Compound, Symmetry, Case, experimental value, Method, Conduction band minimum below the vacuum level [eV]
hexagonal WS₂, "P6₃/mmc, no. 194", "sheet, 3 layers", "WS2 (R3m): electron affinity 3.62 eV (film, 1 layer, inverse photoemission with UPS)", DFT (LDA), 4.3